Calculated properties

SG4 gives HfTaW4C4 [P2/m] a volume of 11.9 Å³/atom. SevenNet-0 (machine-learned potential) gives C15 LaRu2 [Fd-3m] a volume of 19.2 Å³/atom. When LaRu2 (Fd-3m) is measured, the volume is 19.49 Å³/atom (diffraction). r2SCAN predicts that trigonal ClO6PtRb [P312] (+1% uniaxial strain parallel to [0001]) has a volume of 14.8 Å³/atom. r2SCAN gives stannite CdCu2S4Sn (+2.4% uniaxial strain parallel to [001]) a volume of 21.3 Å³/atom. r2SCAN+D3(BJ) gives rhombohedral BaLaTe2 [R-3m] ((0001)-plane biaxial strain: +1%) a volume of 38.0 Å³/atom. optB88-vdW gives tetragonal Ga2LaSc [P4/mmm] (+1% uniaxial strain parallel to [001]) a volume of 22.8 Å³/atom. rev-vdW-DF2 predicts that Ca2P [R-3m] has a volume of 34.0 Å³/atom. r2SCAN+SOC gives tetragonal ordered InAs0.75Sb0.25 [P-4m2] a volume of 30.1 Å³/atom.